* orthorhombic O4PbV2 [Cmmm]: PBE+U mean atomic volume 15.7 Å³ per atom
* monoclinic AgH2LiO2 [Pm], 12 GPa: RPBE mean atomic volume 9.1 Å³ per atom
* trigonal GaIn3SSe3 [P3m1], -2.4% (0001) biaxial strain: PBE+D3(BJ) mean atomic volume 26.3 Å³ per atom
* monoclinic GeNi4Si3 [Pm], -1.6% (001) biaxial strain: MACE-MPA-0 (machine-learned potential) mean atomic volume 12.3 Å³ per atom
* antiperovskite CInMn3: SevenNet-l3i5 (machine-learned potential) mean atomic volume 12.3 Å³ per atom
* rhombohedral BrPZn2 [R-3m]: MACE-MPA-0 (machine-learned potential) mean atomic volume 19.8 Å³ per atom
* trigonal C6Ta5Zr [P-3m1], +1% uniaxial deformation along [11-20]: DFT (r2SCAN) mean atomic volume 11.4 Å³ per atom
* cubic calcium boride (CaB6) [Pm-3m], -0.75% uniaxial deformation along [001]: r2SCAN+D3(BJ) mean atomic volume 9.9 Å³ per atom; vs expt.: unstrained CaB6 (Pm-3m): volume 10.21 Å³/atom (diffraction)
* rhombohedral HfSe4V [R-3m]: DFT (PBEsol) mean atomic volume 20.6 Å³ per atom
* orthorhombic Cu2NiSn [Amm2], -2% (001) biaxial strain: PET-OMat-S (machine-learned potential) mean atomic volume 13.6 Å³ per atom; vs expt.: unstrained Cu2NiSn (Fm-3m): volume 13.26 Å³/atom (diffraction)
* tetragonal Cd2SeTe [P-4m2]: r2SCAN+rVV10+SOC mean atomic volume 31.4 Å³ per atom
* TiTaSi4 [F222], -1.5% biaxial strain in the (001) plane: SevenNet-l3i5 (machine-learned potential) mean atomic volume 14.2 Å³ per atom
* orthorhombic NbO4Ti [Cmmm]: PET-OMAD-S (machine-learned potential) mean atomic volume 11.0 Å³ per atom
* monoclinic NiPdPt2Si4 [Pm], -1% (010) biaxial strain: DFT-LDA mean atomic volume 13.8 Å³ per atom
* orthorhombic HfO8Zr3 [Amm2], -0.5% (001) biaxial strain: DFT (PBE) mean atomic volume 11.4 Å³ per atom
* Cr [Im-3m]: LAK mean atomic volume 11.7 Å³ per atom; vs expt.: volume 11.99 Å³/atom (diffraction)
* monoclinic BGaIn2N4 [Cm]: PET-OMAD-S (machine-learned potential) mean atomic volume 11.9 Å³ per atom
* orthorhombic EuFe2Ge2Mn2 [Pmn2_1]: PBE+U mean atomic volume 15.8 Å³ per atom
* FeSi [P63/mmc], started as wurtzite: DFT (PBEsol) mean atomic volume 15.1 Å³ per atom
* ZB gallium(III) arsenide, +1.5% (110) biaxial strain: PBEsol+D3(BJ) mean atomic volume 22.5 Å³ per atom; vs expt.: unstrained GaAs (F-43m): volume 22.59 Å³/atom (diffraction)
* PbCaSn2O6 [I-42m]: MACE-MPA-0 (machine-learned potential) mean atomic volume 13.4 Å³ per atom
* orthorhombic O4TiW [Cmmm], +1% (010) biaxial strain: DFT (PBE) mean atomic volume 11.2 Å³ per atom
* rock-salt titanium mononitride [Fm-3m], -0.75% (001) biaxial strain: AM05 mean atomic volume 9.2 Å³ per atom; vs expt.: unstrained TiN (Fm-3m): volume 9.49 Å³/atom (diffraction)
* Na3NbO8 [I-42m]: DFT (PBE) mean atomic volume 13.1 Å³ per atom